First-principles data

| Compound | Space group | Case | Method | Remark | Result | observed |
|---|---|---|---|---|---|---|
| Br1 Ge2 P1 | - | sheet, at an in-plane biaxial strain of +2% | PW91 | - | E_vac − E_CBM 4.48 eV | - |
| Ag3 As2 Ca3 P1 | P-62m, hexagonal | - | DFT (PBE) | - | enthalpy of formation -0.78 eV/atom | - |
| PdNiSi2 | P21/m | - | DFT (PBEsol) | without LO-TO splitting | highest phonon wavenumber at q = 0 (without LO–TO splitting) 395 cm^-1 | - |
| rock-salt rubidium bromide | Fm-3m, cubic | (110) surface, slab thickness = 9.7 Å | SevenNet-l3i5 (machine-learned potential) | - | specific surface energy 0.16 J m-2 | - |
| Cd1 O2 Zn1 | Pmc2_1, orthorhombic | (010) surface, slab thickness = 12.0 Å | DFT-LDA | - | ionization potential (IP) 6.01 eV | - |
| W2MoSi6 | C222 | (001) surface, 6.6 Å film | HSE06 hybrid DFT | - | calculated energy gap 0.00 eV | - |
| β-silicon nitride | - | (0001) surface, slab thickness = 7.3 Å | HSE06@PBE | - | calculated lowest direct band-gap energy E_dir 3.342 eV | bulk Si3N4 (cubic spinel, Fd-3m): band gap 4.8 eV (powder, soft X-ray absorption and emission spectroscopy) |
| CaF2-type PtGa2 | - | (110) surface, slab thickness = 10.5 Å | PET-MAD-S 1.6 (machine-learned potential) | - | specific surface energy 1.07 J m-2 | - |